Simulation summary

formula & space group & system & method & volume [Å3/atom] & experiment \\
\hline
F$_6$NiSn & R$\bar{3}$, rhombohedral & uniaxially strained by -3% along [0001] & MACE-MPA-0 (machine-learned potential) & 13.8 & unstrained F6NiSn (R-3): volume 13.18 Å³/atom (diffraction) \\
Rb3CuI2 & Immm & +1.5% biaxial strain in the (001) plane & LDA & 44.1 & - \\
AuPd & R$\bar{3}$m, rhombohedral & - & PET-MAD-S 1.6 (machine-learned potential) & 16.3 & - \\
HgSeTe$_3$Zn$_3$ & Amm2, orthorhombic & - & HSE06 & 29.0 & - \\